Computed values

When PtRb2H6 in Fm-3m, No. 225 is calculated with HSE06@PBE, the calculated E_gap is 5.00 eV.

We ran DFT-PBE on L10 CuAu (+2% (001) biaxial strain, out-of-plane dimension fixed) and found that its calculated E_gap is 0.00 eV.

We ran DFT-HSE06 on Cd2STe in P3m1, No. 156 and found that its calculated E_gap is 0.94 eV.

We ran HSE06@PBE on AlGa3P4 in Amm2, No. 38 and found that its calculated E_gap is 2.26 eV.

We ran GW (G₀W₀@PBE) on Cu2InGaO4 in P-3m1 and found that its calculated E_gap is 1.39 eV.

When Ga2Th in I41/amd, No. 141 (ε_biax = +1.6% in the (001) plane) is calculated with revTPSS, the calculated E_gap is 0.00 eV. In experiments on unstrained Ga2Th (Cc type, tetragonal, I41/amd), the band gap is 0 eV (a metal, no gap).

When LiGaMo2O8 in P-1 (-1.2% biaxial strain in the (010) plane) is calculated with r2SCAN+SOC, the calculated E_gap is 3.82 eV.

We ran DFT-r2SCAN on Zn3HgS2Se2 in P3m1, No. 156 and found that its calculated E_gap is 1.21 eV.

We ran GW (G₀W₀@PBE) on PbF4 in I4/mmm, No. 139 and found that its calculated E_gap is 3.75 eV.

We ran DFT-PBE on a sheet of WPCl (+2% biaxial strain in its plane) and found that its calculated E_gap is 0.66 eV.

We ran DFT-HSE06 on Te2MoO9 in P-3m1, No. 164 and found that its calculated E_gap is 1.41 eV.

When wurtzite GaN in P63mc (+1.5% biaxial strain in the (0001) plane, other dimensions held) is calculated with GW (G₀W₀@PBE), the calculated E_gap is 2.84 eV. Measurements on unstrained GaN (hexagonal, P63mc) find a band gap of 3.45 eV.

We ran DFT (LDA) on Zn5Hg2S6Te in R3m, No. 160 (ε_biax = +2% in the (0001) plane) and found that its calculated E_gap is 0.00 eV.

When tetrataenite (FeNi) (+3% (100) biaxial strain, out-of-plane dimension fixed) is calculated with DFT-PBE, the calculated E_gap is 0.00 eV.

We ran GW (G₀W₀@PBE) on Ru2GeSi in P21, No. 4 (uniaxial [010] strain of +0.8%) (remark: doubtful: the step to a band edge, which was taken from another method's bands, may not hold here) and found that its calculated E_gap is 0.28 eV. Experimentally, unstrained RuSi0.5Ge0.5 (alloy, P213) has a band gap of 0.2 eV (electrical transport).

When HfZrSrBaO6 in Pmmm, No. 47 (under an applied pressure of 2.5 GPa) is calculated with PBE0@PBE, the calculated E_gap is 5.99 eV.

We ran LAK on AgNb in P4/mmm, No. 123 (ε_biax = +3% in the (001) plane) and found that its calculated E_gap is 0.00 eV.

We ran DFT-PBE on ZrGeO4 in P-4m2, No. 115 (under an applied pressure of 3 GPa) and found that its calculated E_gap is 1.14 eV.

When CdSnSi2O6 in C2/c (+1.2% biaxial strain in the (001) plane) is calculated with HSE06@PBE, the calculated E_gap is 4.03 eV.

When Au4Cl3Br in P4/mmm, No. 123 is calculated with DFT-PBEsol, the calculated E_gap is 0.00 eV.

When M'-TaYO4 in P2/c, No. 13 (ε_biax = +2.4% in the (010) plane) is calculated with DFT (LDA), the calculated E_gap is 3.84 eV. When unstrained TaYO4 (P2/c) is measured, the band gap is 5.1 eV (powder, absorption edge and luminescence excitation).

We ran DFT-r2SCAN on GeZrS3O in Amm2, No. 38 and found that its calculated E_gap is 0.00 eV.

We ran HSE06@PBE on Zr2SrBaO6 in Pmm2, No. 25 (uniaxial [100] strain of -2%) and found that its calculated E_gap is 5.22 eV.

When 2H-CrSe2 (ε_biax = +1% in the (0001) plane) is calculated with GW (G₀W₀@PBE), the calculated E_gap is 0.75 eV. In the lab, CrSe2 (1H (trigonal prismatic) monolayer, P63/mmc) shows a band gap of 0.75 eV (monolayer, film, nanostructure, scanning tunneling spectroscopy).

When FePd in R-3m (-3% biaxial strain in the (0001) plane, other dimensions held) is calculated with DFT-PBE, the calculated E_gap is 0.00 eV.

We ran vdW-DF-C09 on CaCuAlSb2 in P3m1 (+1.5% biaxial strain in the (0001) plane) and found that its calculated E_gap is 0.00 eV.

When Ga2Ag2SeTe3 in Fmm2, No. 42 is calculated with rev-vdW-DF2, the calculated E_gap is 0.00 eV.

When In2AlN3 in Imm2 (-2.4% uniaxial strain along [001]) is calculated with LAK, the calculated E_gap is 1.34 eV.

We ran DFT (LDA) on Al3As2Sb in I-4m2, No. 119 and found that its calculated E_gap is 1.24 eV.

We ran GFN1-xTB (tight binding) on BN in Fmm2, No. 42 (under an applied pressure of 1 GPa) and found that its calculated E_gap is 3.67 eV. As measured, BN (phase not stated) at ambient pressure has a band gap of 6.4 eV (300 K, indirect).

When TaNb3Si3Ge in Pm is calculated with DFT-PBEsol, the calculated E_gap is 0.00 eV.

We ran DFT-PBEsol on NbLi2SbO6 in R3, No. 146 (lattice parameters set to Li2NbBiO6 values) and found that its calculated E_gap is 2.78 eV.